First-principles data

| Compound | Symmetry | Method | Calculated E_gap [eV] | lab value |
|---|---|---|---|---|
| Ga2SbP | P-4m2 | hybrid DFT (HSE06) | 0.86 | - |
| tetragonal barium tungstate | - | G0W0 with spin-orbit coupling | 7.28 | - |
| Be8Cd7PbSn16P32 | P-4 | r2SCANh | 0.51 | - |
| CuInTeS | I212121 | hybrid DFT (HSE06) | 0.81 | - |
| Fe-Rh compound Fe4Rh3 | R-3m | DFT (r2SCAN) | 0.00 | - |
| barium rhodium antimonide (BaRh4Sb12) | Im-3 | r2SCAN+rVV10 | 0.00 | - |
| Zn4TeS3 | P-43m | DD-r2SCANH with spin-orbit coupling | 2.57 | - |
| BaIBr | Pnma | hybrid DFT (HSE06) | 4.44 | band gap 5.58 eV (measured exciton peak) |
| orthorhombic ytterbium manganite | - | hybrid DFT (HSE06) | 0.29 | YbMnO3 (P63cm): optical gap 1.35 eV (powder, absorption edge) |
| cesium platinum carbide (Cs2PtC2) | P-3m1 | DD-RSH-CAM with spin-orbit coupling | 2.16 | - |
| hafnium tin oxide (HfSnO4) | P2/c | hybrid DFT (HSE06) | 5.26 | - |
| strontium hafnium sulfide (Sr2Hf3S8) | C2/m | HSE06 with spin-orbit coupling | 2.61 | - |
| Fe5(PO4)4 | P-1 | hybrid DFT (HSE06) | 0.90 | - |
| Cs2GeI4 | I4/mmm | G0W0 with spin-orbit coupling | 1.43 | - |
| X2-scandium oxyorthosilicate | C2/c | hybrid DFT (HSE06) | 6.45 | - |
| indium vanadium oxide (In2V2O7) | Cm | HSEsol | 2.09 | - |
| Sc2SeS2 | Immm | hybrid DFT (HSE06) | 2.14 | - |
| Co2Si-type distrontium germanide | - | hybrid DFT (HSE06) | 0.80 | - |
| Cu2HgGeSe3S | Cm | hybrid DFT (HSE06) | 0.65 | - |
| orthorhombic beryllium silicon nitride | - | DD-RSH-CAM | 7.49 | - |
| mercury tungsten oxide (Hg2W2O7) | P2/c | DFT (r2SCAN) | 2.50 | - |
| La-Mg-Ag-In compound La3Mg2Ag3In | Amm2 | DFT (r2SCAN) | 0.00 | - |
| barium niobium oxide (Ba4Nb4O11) | P4/mmm | DFT (r2SCAN) | 0.00 | - |
| Sr3CaCl4F4 | P4mm | hybrid DFT (HSE06) | 7.17 | - |